{"formula": "Ag3CuCl4", "sg": "P-43m", "xc": "HSE03", "calculated band gap [eV]": 1.89}
{"formula": "ordered WS1.5Se0.5", "sg": "Cm", "case": "2D sheet, 2-layer", "xc": "HSE06@PBE", "calculated band gap [eV]": 1.68}
{"formula": "WSSe", "sg": "R3m", "case": "sheet, 2 layers", "xc": "DFT-LDA", "calculated band gap [eV]": 1.04, "measured": "WSSe (R3m): optical gap = 1.77 eV (film, 1 layer, 295 K, micro-photoluminescence peak)"}
{"formula": "Ga6LaLi", "sg": "P4/mmm", "xc": "r2SCAN meta-GGA", "calculated band gap [eV]": 0.00}